DFT results

Sn2LaTaO6 [R-3] by DFT-PBEsol → cell volume per atom 15.0 Å³/atom
NiS2 [P-3m1] by r2SCAN+D3(BJ) → cell volume per atom 15.4 Å³/atom [experiment: NiS2 (Pa-3): volume 15.32 Å³/atom (295 K, diffraction)]